Crystal	Symmetry	Theory	Result	observed
Nb2O3BrCl3	Pna21, No. 33	HSE06	computed smallest valence-to-conduction band separation at the same k-point 3.21 eV	-
Au2GeS3	Cmc21, No. 36	HSE06	computed smallest valence-to-conduction band separation at the same k-point 1.78 eV	-
NbTe4I	P-1, No. 2	HSE06	computed smallest valence-to-conduction band separation at the same k-point 0.79 eV	-
yttrium orthophosphate (YPO4)	I41/a, No. 88	HSE06	computed smallest valence-to-conduction band separation at the same k-point 7.35 eV	YPO4 (I41/amd): optical gap 8.55 eV (powder, 7 K, exciton peak in VUV luminescence excitation spectrum)
CaAlSiH	P-3m1, No. 164	HSE06	computed smallest valence-to-conduction band separation at the same k-point 1.13 eV	-
Cu3Ta7O19	P63/m	HSE06	computed smallest valence-to-conduction band separation at the same k-point 2.64 eV	-
NaLuF4	I4/mcm	r2SCAN	computed smallest valence-to-conduction band separation at the same k-point 7.05 eV	-
Sr2MgP2	Ibam	HSE06	computed smallest valence-to-conduction band separation at the same k-point 1.97 eV	-
cesium cadmium nitrite (CsCd(NO2)3)	R3, No. 146	HSE06	computed smallest valence-to-conduction band separation at the same k-point 4.29 eV	-
Ca3Zr2Ta2O12	R3, No. 146	HSE06	computed smallest valence-to-conduction band separation at the same k-point 5.04 eV; crystallographic density Dx 5.69 g/cm^3	-
CsHgBr3	P3121, No. 152	HSE06	computed smallest valence-to-conduction band separation at the same k-point 2.40 eV	CsHgBr3 (trigonal noncentrosymmetric, P32): band gap 3.0 eV (powder, UV-vis diffuse reflectance)
lithium indium telluride (LiInTe2)	P3m1, No. 156	HSE06	computed smallest valence-to-conduction band separation at the same k-point 1.57 eV	LiInTe2 (chalcopyrite, I-42d): band gap 1.46 eV
CsHBr2	I4/mcm, No. 140	HSE06	computed smallest valence-to-conduction band separation at the same k-point 5.82 eV	-
AgHgSbI6	R3, No. 146	HSE06	computed smallest valence-to-conduction band separation at the same k-point 2.30 eV	-
double perovskite Ba2LuNbO6	-	HSE06	computed smallest valence-to-conduction band separation at the same k-point 4.59 eV; crystallographic density Dx 7.22 g/cm^3; formation energy with respect to competing phases -73 meV atom⁻¹	-
RaGe2Br6	R3	r²SCAN+rVV10	computed smallest valence-to-conduction band separation at the same k-point 2.00 eV	-
ScAuGe	F-43m	r2SCAN	computed smallest valence-to-conduction band separation at the same k-point 0.99 eV	-
hafnium germanate (HfGeO4)	I41/amd, No. 141	HSE06	computed smallest valence-to-conduction band separation at the same k-point 6.30 eV; crystallographic density Dx 7.52 g/cm^3; formation energy with respect to competing phases 10 meV atom⁻¹	-
silver metavanadate (AgVO3)	Pmc21, No. 26	r2SCAN	computed smallest valence-to-conduction band separation at the same k-point 2.21 eV	-
calcium squarate (CaC4O4)	C2/m, No. 12	r2SCAN	computed smallest valence-to-conduction band separation at the same k-point 2.74 eV	-
Na2CoScO4	P2/m, No. 10	HSE06	computed smallest valence-to-conduction band separation at the same k-point 3.78 eV	-
sodium hydrogen selenide (NaHSe)	P21/m, No. 11	HSE06	computed smallest valence-to-conduction band separation at the same k-point 3.57 eV	-
SbO(PO4)	C2/c, No. 15	HSE06	computed smallest valence-to-conduction band separation at the same k-point 4.94 eV	-
thallium antimony sulfide (TlSbS2)	C2/c, No. 15	r²SCAN+rVV10	computed smallest valence-to-conduction band separation at the same k-point 1.32 eV	TlSbS2 (P-1): smallest direct gap 1.69 eV (300 K, reflectivity)